Simulation summary

DFT (r2SCAN) gives ScCN2H(CN2) (No. 8) an average volume per atom of 12 Å^3/atom.
DFT (r2SCAN) gives YThB2N2 (No. 38) an average volume per atom of 13 Å^3/atom.
DFT (r2SCAN) gives AgCuGa2Se4 (I-4) an average volume per atom of 23 Å^3/atom.
r2SCAN+rVV10 gives KNaBr2 (No. 166) an average volume per atom of 30 Å^3/atom.
r2SCAN+rVV10 predicts that KNa4Cl5 (No. 87) has an average volume per atom of 23 Å^3/atom.
DFT (r2SCAN) gives CuN3 (copper(I) azide) (No. 141) an average volume per atom of 13 Å^3/atom.
DFT (r2SCAN) gives KNb2O5 (No. 141) an average volume per atom of 12 Å^3/atom.
r2SCAN+rVV10 gives CuInSi2As4 (No. 82) an average volume per atom of 22 Å^3/atom.
DFT (r2SCAN) predicts that Tb3InN (Pm-3m) has an average volume per atom of 22 Å^3/atom. Experiment gives Tb3InN (Pm-3m) a volume of 22.29 Å³/atom (diffraction).
DFT (r2SCAN) predicts that Na3VO4 (R3c) has an average volume per atom of 13 Å^3/atom.
r2SCAN+rVV10 gives KAs3O4Cl2 (P1) an average volume per atom of 18 Å^3/atom.
r2SCAN+rVV10 gives CuSi2AsP2 (No. 9) an average volume per atom of 19 Å^3/atom.
DFT (r2SCAN) gives LuCdIn2 (P4/mmm) an average volume per atom of 23 Å^3/atom.
DFT (r2SCAN) gives K2S2O6 (potassium dithionate) (No. 150) an average volume per atom of 17 Å^3/atom. Experiment gives it a volume of 17.40 Å³/atom (diffraction).
DFT (r2SCAN) predicts that InHfTaN4 (No. 46) has an average volume per atom of 13 Å^3/atom.
DFT (r2SCAN) gives SbOI (P21) an average volume per atom of 31 Å^3/atom.